SevenNet-0 (machine-learned potential) run on Hf2N5NbTi2 (R3m, No. 160) finished: cell volume per atom = 10.8 Å³/atom
rev-vdW-DF2 run on GeBi2Te4 (I-4m2) finished: cell volume per atom = 33.5 Å³/atom; vs experiment: GeBi2Te4 (R-3m): volume = 29.61 Å³/atom (diffraction)
PET-OMat-S (machine-learned potential) run on EuSi6 (Cmcm) finished: cell volume per atom = 18.7 Å³/atom
DFT-LDA run on Cu2CdO4 (Fd-3m) finished: cell volume per atom = 10.9 Å³/atom
MACE-MPA-0 (machine-learned potential) run on hexagonal manganese(II) telluride, uniaxial strain ∥ [1-100]: -0.5% finished: cell volume per atom = 23.9 Å³/atom; vs experiment: unstrained MnTe (P63/mmc): volume = 25.20 Å³/atom (diffraction)
DFT-LDA run on Co6TaTi (P4/mmm, No. 123), uniaxial strain ∥ [100]: +1.2% finished: cell volume per atom = 11.0 Å³/atom
DFT (r2SCAN) run on FeMnNi (P3m1, No. 156) finished: cell volume per atom = 10.3 Å³/atom
PBE+U run on Eu4Ga16Rh3 (P4/mmm, No. 123) finished: cell volume per atom = 19.6 Å³/atom
PET-OMat-S+D3(BJ) (machine-learned potential) run on InGaAs2 (Cm) finished: cell volume per atom = 25.8 Å³/atom
SevenNet-l3i5 (machine-learned potential) run on BiGaIn2O6 (R3, No. 146) finished: cell volume per atom = 13.3 Å³/atom
DFT (PBEsol) run on Ba2TiHfO6 (Fm-3m), at 8 GPa finished: cell volume per atom = 13.0 Å³/atom
DFT (PBEsol) run on B2 CoFe, under 3 GPa finished: cell volume per atom = 11.0 Å³/atom; vs experiment: CoFe (Pm-3m) at ambient pressure: volume = 11.66 Å³/atom (diffraction)
DFT (PBEsol) run on hafnium monocarbide (P6_3mc, No. 186) finished: cell volume per atom = 15.4 Å³/atom
GFN1-xTB (tight binding) run on C6Si5Sn (P3m1, No. 156), under 5 GPa finished: cell volume per atom = 11.3 Å³/atom
r2SCAN+rVV10 run on zinc silicon nitride (R3m, No. 160), biaxial ε∥ = +3%, (10-10) plane finished: cell volume per atom = 10.8 Å³/atom
PET-MAD-S 1.6 (machine-learned potential) run on BiK6Sb (P-6m2, No. 187) finished: cell volume per atom = 44.2 Å³/atom